Calculated properties

| formula | symmetry | case | theory | remark | result | lab value |
|---|---|---|---|---|---|---|
| FeZrF$_6$ | P$\bar{1}$ | - | r2SCAN+U | - | net moment 0.00 μB/atom | - |
| PtIn$_2$GeS$_5$ | C2/m | - | r2SCAN+rVV10 | - | volume 22.0 Å³/atom | - |
| zincblende cobalt(II) oxide | - | - | DFT (r2SCAN) | - | volume 11.4 Å³/atom | CoO (Fm-3m): volume = 9.71 Å³/atom (diffraction) |
| CuAsO$_3$ | Pnna | - | DFT (r2SCAN) | - | bulk modulus 15 GPa | - |
| BeCdSn2As4 | I-42m | - | r2SCAN+rVV10 | - | bulk modulus 65 GPa | - |
| Cu$_2$Be$_2$GeO$_5$ | Ibam | - | DFT (r2SCAN) | - | calculated band gap 1.48 eV | - |
| Ta$_4$V$_{12}$Cr$_3$MnB$_{16}$ | I4/m | - | DFT (r2SCAN) | the magnetic order is undecided | net moment 0.02 μB/atom | - |
| Pd$_6$Se | Pnma | - | r2SCAN+DMFT at 600 K with a fixed double counting | - | magnetic ions' share of the states at the poorer edge of the gap by DMFT, taken as 0 if there is no gap or a wide band sets it 0.00 % | - |
| Ta$_2$VBi | P4/mmm | NSP calculation | r2SCAN+rVV10 | - | calculated band gap 0.00 eV | - |
| gadolinium tantalate | P2/c | - | hybrid DFT (HSE06) | - | calculated least direct gap 6.08 eV | - |
| AgCu$_2$SbO$_4$ | Pm | - | r2SCAN+rVV10 | - | largest atomic moment 0.64 μB; magnetisation 0.00 T; size of the spin polarisation at Fermi level 0.00 %; lead of parallel spins over the best other order -29 meV per magnetic atom | - |
| BAsO$_3$ | P$\bar{1}$ | - | r2SCAN+rVV10 | - | net moment 0.00 μB/atom | - |
| Zr$_2$TiVMo$_4$N$_3$ | P4/mmm | - | DFT (r2SCAN) | - | volume 13.1 Å³/atom | - |
| MnHfN | P21/m | - | DFT (r2SCAN) | - | bulk modulus 160 GPa | - |
| Bi$_2$SnSe$_4$ | R$\bar{3}$m | - | G0W0 from HSE06 with spin-orbit coupling | - | inversion energy by G0W0 (negative if inverted) 0.31 eV; margin of the class by G0W0 0.31 eV | - |
| SnVO$_2$ | Pc | - | r2SCAN+U+rVV10 | - | density 5.66 g/cm³; energy above competing phases 56 meV/atom; states at Fermi level 0.08 per eV per atom | - |